Compound  Symmetry  System  Functional  Remark  Top optical phonon [cm⁻¹]  measured
Hf2Ti2Al3  P6/mmm  -  GGA-PBEsol  without LO-TO splitting  464  -
copper(I) tetracyanoborate  P-43m  uniaxial ε_[001] = -4.5%, ε⊥ = 0  MACE-MPA-0 (machine-learned potential)  without LO-TO splitting  2328  -
mercury telluride  F-43m  at 6 GPa  GGA-PBEsol  without LO-TO splitting  138  HgTe (zinc blende, F-43m): highest zone-centre phonon = 116 cm⁻¹ (film, 1.5 K, resonant Raman scattering)
Zn4SSeTe2  Amm2  -  PET-OMat-S (machine-learned potential)  without LO-TO splitting  244  -
PbCsSb  R3m  -  r²SCAN  without LO-TO splitting  142  -
Al2CuPt3  P3m1  -  r²SCAN  without LO-TO splitting  404  -
Ga2Ru  Fddd  -  DFT-LDA  without LO-TO splitting  300  -
Cd2SnSiAs4  I-4  -  r²SCAN  without LO-TO splitting  371  -
GaCdZr4  I422  -1% axial strain in the [110] direction  r²SCAN  without LO-TO splitting  239  -
TiGe  P-6m2  fixed SnGe cell  PET-OMat-S (machine-learned potential)  without LO-TO splitting  276  -
Pb4GeTe5  Immm  -  PET-OMat-S (machine-learned potential)  without LO-TO splitting  121  -
cesium hexabromotungstate(V)  R-3m  biaxially strained by +4.5% in the (0001) plane, cell otherwise fixed  r²SCAN  without LO-TO splitting  226  -
FeTi3  Immm  -  GGA-PBEsol  without LO-TO splitting  297  -
AuAgNb  P63/mmc  -  MACE-MPA-0 (machine-learned potential)  without LO-TO splitting  189  -
VSi  P213  -  GGA-PBEsol  without LO-TO splitting  474  -
In3CuSb2S2  P-4m2  -  r²SCAN  without LO-TO splitting  267  -